{"compound": "hexagonal Al2InGaO6", "space_group": "P-6m2", "system": "cell parameters taken from Sc2InGaO6", "method": "PBEsol", "mean NN distance [Å]": 2.037, "mean bond length between the Al site and its 6 nearest neighbours [Å]": 2.144}
{"compound": "orthorhombic NbMo4", "space_group": "Fmmm", "method": "WC", "DOS near EF (about ±0.2 eV) [states/eV per atom]": 0.534}
{"compound": "orthorhombic Pd5NiGe3", "space_group": "Amm2", "system": "uniaxially strained by +2.4% along [010]", "method": "PBE", "computed band gap [eV]": 0.00}
{"compound": "trigonal Co5Pt3SiGe3", "space_group": "P3m1", "method": "PBEsol", "magnetization M [μ_B/atom]": 0.14}
{"compound": "orthorhombic Al3P2As", "space_group": "Imm2", "method": "AM05", "ΔEf [eV atom⁻¹]": -0.49}
{"compound": "monoclinic TiMoS3", "space_group": "P21/m", "method": "MACE-MPA-0 (machine-learned potential)", "ΔEf [eV atom⁻¹]": -1.08}
{"compound": "Ge2SbGaS5", "space_group": "P3m1", "method": "LAK", "computed band gap [eV]": 0.27}
{"compound": "HfSSe", "space_group": "P3m1", "method": "rev-vdW-DF2", "Voigt–Reuss–Hill shear modulus [GPa]": 27.78, "Young's modulus (Voigt–Reuss–Hill average) [GPa]": 67.90, "C11 [GPa]": 140.4, "C12 [GPa]": 27.58, "C13 [GPa]": 11.32}
{"compound": "Sc5BN6", "space_group": "R32", "method": "PBEsol", "directionally averaged hole effective mass (harmonic mean) [m0]": 0.663}
{"compound": "orthorhombic WReO6", "space_group": "Pmma", "system": "uniaxially strained by +2% along [100]", "method": "r2SCAN", "computed band gap [eV]": 0.00}
{"compound": "monoclinic In6PAs4Sb", "space_group": "Pm", "system": "-2% (001) biaxial strain", "method": "r2SCAN", "volume [Å³/atom]": 28.3}
{"compound": "tetragonal bismuth(III) oxychloride", "space_group": "P4/nmm", "experiment": "volume = 18.59 Å³/atom (diffraction)", "method": "LDA", "volume [Å³/atom]": 18.0}
{"compound": "2H delafossite copper aluminum dioxide", "system": "uniaxially strained by -3% along [0001]", "method": "PBE", "computed band gap [eV]": 2.26}
{"compound": "KLaZr2O6", "space_group": "Amm2", "method": "LDA", "directionally averaged hole effective mass (harmonic mean) [m0]": 1.384}
{"compound": "SnSi2O6", "space_group": "C2", "system": "-1.5% uniaxial strain along [100]", "method": "HSE06", "computed minimum direct energy gap [eV]": 5.457}
{"compound": "hexagonal Al5C3N", "space_group": "P63/mmc", "system": "uniaxially strained by -2% along [0001]", "method": "PBEsol", "lowest optical phonon frequency at Γ (imaginary shown as negative) [1/cm]": 88.96, "⟨ε∞⟩": 7.225, "long-wavelength index of refraction (isotropic average)": 2.688}
{"compound": "trigonal Se", "space_group": "P3221", "experiment": "band gap = 1.8 eV (298 K)", "method": "PBE+D3(BJ)", "remark": "doubtful: it relaxed to a cell whose proportions differ from the given one's by over 8%", "computed band gap [eV]": 0.45}
{"compound": "monoclinic HfTiSn2S8", "space_group": "C2/m", "method": "PET-MAD-S 1.6 (machine-learned potential)", "ΔEf [eV atom⁻¹]": -1.07}
{"compound": "tetragonal BaTaAsO2", "space_group": "P4/mmm", "method": "r2SCAN", "ΔEf [eV atom⁻¹]": -2.05}
{"compound": "Sn4S3Se", "system": "2D sheet, under an in-plane biaxial strain of +1.5%", "method": "HSE06@PBE", "computed minimum direct energy gap [eV]": 1.453}
{"compound": "monoclinic TiTa2W3", "space_group": "P2/m", "system": "+2.4% biaxial strain parallel to (100), zero out-of-plane strain", "method": "optB88-vdW", "DOS near EF (about ±0.2 eV) [states/eV per atom]": 1.070, "strain-induced change in total energy [meV/atom]": 30.13, "average of the two in-plane principal stresses (tension taken as positive) [GPa]": 11.21}
{"compound": "trigonal MgZnO2", "space_group": "P3m1", "system": "ordered P3m1 structure with 50% unlike-atom pairs", "method": "MACE-MPA-0 (machine-learned potential)", "total energy with respect to the P3m1 configuration with 33% unlike-atom pairs [meV/atom]": -2.955}
{"compound": "monoclinic Sn2PtS3Se3", "space_group": "Cm", "method": "r²SCAN+rVV10", "distance from selenium to the closest atom in its first coordination shell [Å]": 2.515, "d_max from Se to its first coordination shell [Å]": 2.693}
{"compound": "antifluorite dirubidium telluride", "method": "LDA", "average electron effective mass [m0]": 0.28}
{"compound": "trigonal SiC (carborundum)", "space_group": "P3m1", "system": "+1.5% biaxial strain parallel to (0001), zero out-of-plane strain", "method": "PBE", "strain-induced change in total energy [meV/atom]": 8.291, "average of the two in-plane principal stresses (tension taken as positive) [GPa]": 8.252}
{"compound": "Bi2S3 (bismuth sulphide)", "system": "2D sheet, under an in-plane biaxial strain of +2.4%", "method": "rSCAN", "CBM depth below vacuum [eV]": 5.63}
{"compound": "hexagonal Nb3Ti2Si3", "space_group": "P63/mcm", "method": "r²SCAN+rVV10", "remark": "doubtful: it includes the strain energy of another functional's geometry", "ΔEf [eV atom⁻¹]": -0.73}
{"compound": "wurtzite aluminium nitride", "experiment": "electronic permittivity = 4.6, refractive index = 2.25 (wurtzite, at 400 nm)", "method": "r²SCAN+D3(BJ)", "lowest optical phonon frequency at Γ (imaginary shown as negative) [1/cm]": 249.5, "⟨ε∞⟩": 4.186, "long-wavelength index of refraction (isotropic average)": 2.046, "extraordinary minus ordinary refractive index": 0.047}
{"compound": "Ga2TeSe", "space_group": "P4/mbm", "method": "PBE", "directionally averaged hole effective mass (harmonic mean) [m0]": 0.384, "total energy with respect to the Fmmm-ordered phase [meV/atom]": -7.223}
{"compound": "zinc-blende AlP", "space_group": "F-43m", "system": "+3.6% uniaxial strain along [110], other dimensions held", "experiment": "unstrained AlP (zincblende, F-43m): band gap = 2.45 eV (298 K, indirect)", "method": "HSE06@PBE", "computed band gap [eV]": 2.18}
{"compound": "monoclinic CoPtGeSi", "space_group": "Pm", "method": "PBE", "volume [Å³/atom]": 14.4}
{"compound": "cubic NiMn2Se4", "space_group": "Fd-3m", "method": "PBE", "remark": "doubtful", "DOS near EF (about ±0.4 eV) [states/eV per atom]": 0.558, "spin polarization near the Fermi level [%]": 21.95, "largest atomic spin magnetic moment [μB]": 3.192}